DFT (PBEsol) gives fluorite-type NiSi2 a mean atomic volume of 13 Å³ per atom. Measurements on it find a volume of 13.17 Å³/atom (diffraction). GFN1-xTB (tight binding) predicts that ordered NbWS0.5Se3.5 [P3m1] (external pressure of 8 GPa) has a mean atomic volume of 16 Å³ per atom. DFT-LDA gives ordered Sc0.75Al0.25N [Pmmm] a mean atomic volume of 10 Å³ per atom. PBEsol+D3(BJ) gives wurtzite InN [P63mc] (+1.6% uniaxial strain along [0001]) a mean atomic volume of 15 Å³ per atom. As measured, unstrained InN (P63mc) has a volume of 15.39 Å³/atom (diffraction). PET-MAD-S 1.6 (machine-learned potential) predicts that GeSi5 [I-4m2] has a mean atomic volume of 21 Å³ per atom. SevenNet-0 (machine-learned potential) predicts that 4H-Ge (external pressure of 3 GPa) has a mean atomic volume of 22 Å³ per atom. In experiments on Ge (Fd-3m) at ambient pressure, the volume is 22.64 Å³/atom (298 K, diffraction). PET-OMat-S (machine-learned potential) gives ordered Hf0.5Ti0.5Si [P21/m] (+1% uniaxial deformation along [010]) a mean atomic volume of 16 Å³ per atom. MACE-MPA-0+D3(BJ) (machine-learned potential) predicts that Li2SnTeO6 [R3] has a mean atomic volume of 10 Å³ per atom. As measured, Li2SnTeO6 (Pnn2) has a volume of 10.89 Å³/atom (diffraction). DFT (r2SCAN) gives diamond cubic Sn a mean atomic volume of 35 Å³ per atom. Measurements on it find a volume of 34.19 Å³/atom (diffraction). PBE+U gives Rb2KNiF5 [P4/mbm] a mean atomic volume of 20 Å³ per atom. DFT (PBE) predicts that BaCo2Bi2O [P4/mmm] (ε_biax = -0.75% in the (001) plane) has a mean atomic volume of 23 Å³ per atom. LAK predicts that ordered Cd0.5Hg0.5S0.5Se0.5 [R3m] has a mean atomic volume of 29 Å³ per atom.